optB88-vdW run on monoclinic Cu2GeS3 (Cc) finished: isotropic shear modulus = 31.6 GPa, tensile modulus (isotropic) = 82.9 GPa, isotropic Poisson's ratio = 0.310, C11 = 127 GPa, C12 = 50.4 GPa, C13 = 43.4 GPa
LAK run on γ′-trinickel aluminide (Pm-3m) finished: longitudinal sound velocity = 6.33 km s⁻¹, S-wave velocity VS = 3.51 km s⁻¹, Debye characteristic temperature = 505 K; vs experiment: Debye temperature 462 K (from elastic constants, from measured elastic constants)
PBEsol run on YPtSb (F-43m) finished: cell volume per atom = 23.2 A^3/atom; vs experiment: volume 23.05 Å³/atom (diffraction)
PBE run on lithium gadolinium tetrafluoride (LiGdF4) (I41/a) (remark: in its own antiferromagnetic order) finished: magnetic moment per atom = 0.00 μB per atom
PBE0 run on Ba2TbNbO6 (I4/m) (remark: of the electrons alone, at long wavelengths) finished: RI = 2.05, birefringence Δn = 0.0128
BEEF-vdW run on hexagonal close-packed thulium finished: length of lattice vector a = 3.553 angstrom, cell length c = 5.526 angstrom; vs experiment: a = 3.537, c = 5.564 Å (hcp, polycrystal, 293 K, X-ray diffraction)
r2SCAN run on 3R-zirconium(II) chloride finished: length of lattice vector a = 3.405 angstrom, cell length c = 20.221 angstrom; vs experiment: a = 3.382, c = 19.38 Å (diffraction)
r2SCAN run on niobium iron antimonide (NbFeSb) (F-43m) finished: cohesive energy = 4.80 eV per atom
r²SCAN+D4 run on rock-salt lead monotelluride (Fm-3m) (remark: without LO-TO splitting) finished: highest-frequency Γ mode without LO–TO splitting = 27 cm-1; vs experiment: highest zone-centre phonon 31.7 cm⁻¹ (a transverse optical mode, at 300 K)
vdW-DF3-opt2 run on FeSi-type manganese silicide finished: magnetic moment per atom = 0.47 μB per atom; vs experiment: saturation moment per atom 0.2 μB (cubic B20, single crystal, SQUID magnetometry)
PBEsol run on Na5Al3F14 (P4/mnc) finished: length of lattice vector a = 7.019 angstrom, cell length c = 10.433 angstrom; vs experiment: a = 7.014, c = 10.402 Å (chiolite, single crystal, 298 K, X-ray diffraction)
RPBE run on copper(II) oxysulfate (Cu2O(SO4)) (C2/m) (remark: in its own antiferromagnetic order) finished: magnetic moment per atom = 0.00 μB per atom; vs experiment: CuS0.5O2.5 (alloy, C2/m): saturation moment per atom 0.0575 μB (along b, 1.5 K, neutron diffraction)
HSEsol run on portlandite calcium dihydroxide finished: cell volume per atom = 10.5 A^3/atom; vs experiment: volume 10.96 Å³/atom (298 K, diffraction)
r²SCANh run on sillenite-type Bi12TiO20 finished: C33 = 130 GPa, C44 = 22.9 GPa, C66 = 22.9 GPa; vs experiment: C44 24 GPa (295 K)
rVV10 run on zircon lutetium vanadate finished: E_form = -3.17 eV per atom
HSEsol run on PtTe (R-3m) finished: Debye characteristic temperature = 189 K
BLYP run on ZrSnS3 (Pnma) (remark: it relaxed far from the starting structure) finished: theoretical band gap = 1.37 eV; vs experiment: band gap 1.21 eV (powder, optical measurement)
RPBE run on YbIn3 (Pm-3m) finished: length of lattice vector a = 4.745 angstrom; vs experiment: a = 4.616 Å (ordered Cu3Au type)
r2SCAN run on Cs3Bi2I6Cl3 (P-3m1) finished: theoretical Eg^dir = 2.42 eV; vs experiment: optical gap 2.07 eV
revPBE run on YNiSb (F-43m) finished: cell volume per atom = 21.9 A^3/atom; vs experiment: volume 20.96 Å³/atom (diffraction)
r2SCAN run on orthorhombic Ba2SiO4 (Pnma) finished: cell volume per atom = 16.1 A^3/atom; vs experiment: volume 15.84 Å³/atom (diffraction)
RPBE run on GdIn3 (Pm-3m) finished: site-resolved spin magnetic moment of Gd = 7.04 μB
rVV10 run on α-diiron trioxide finished: E_form = -1.45 eV per atom; vs experiment: formation enthalpy -825.5 kJ/mol (298 K)
PBE0 run on orthorhombic perovskite sodium magnesium trifluoride finished: theoretical Eg^dir = 10.02 eV
HSE06+D3 run on Ba3Tb2P4S16 (Pbcn) (remark: 4f levels left out) finished: theoretical Eg^dir = 3.36 eV
QSGW run on zinc-blende AlP (F-43m), on the r2SCAN structure finished: theoretical Eg^dir = 4.70 eV; vs experiment: smallest direct gap 3.63 eV (zincblende, 4 K, optical)
vdW-DF2 run on MgCu2-type ZrFe2 finished: magnetic moment per atom = 1.02 μB per atom; vs experiment: net moment 1.05 μB/atom (at 4.2 K)
PBE0 run on B1 chromium(III) nitride, on the r2SCAN structure finished: theoretical band gap = 2.14 eV
revPBE+D3 run on chalcopyrite copper gallium ditelluride (I-42d) finished: C33 = 77.4 GPa, C44 = 34.7 GPa, C66 = 35.4 GPa
PBE0 run on α-caesium antimony chloride (P321), on the r2SCAN+rVV10 structure finished: theoretical band gap = 3.56 eV; vs experiment: optical gap 2.86 eV (single crystal, 295 K, UV-vis absorption edge)
mTASK run on wurtzite-stannite Cu2MgSiS4, on the r2SCAN structure finished: theoretical Eg^dir = 3.36 eV; vs experiment: band gap 3.2 eV (powder, UV/Vis/NIR diffuse reflectance)
rev-vdW-DF2 run on rock-salt ytterbium(III) phosphide finished: isotropic shear modulus = 41.7 GPa, tensile modulus (isotropic) = 104 GPa, isotropic Poisson's ratio = 0.252, C11 = 181 GPa, C12 = 15.0 GPa, C13 = 15.0 GPa; vs experiment: C11 270.3 GPa (NaCl structure, single crystal, Brillouin scattering), C12 150.4 GPa (NaCl structure, single crystal, Brillouin scattering)